DFT results

PBE gives LaNi2P2 in I4/mmm an atomic volume of 15.6 Å³/atom. Experiment gives it a volume of 15.47 Å³/atom (diffraction).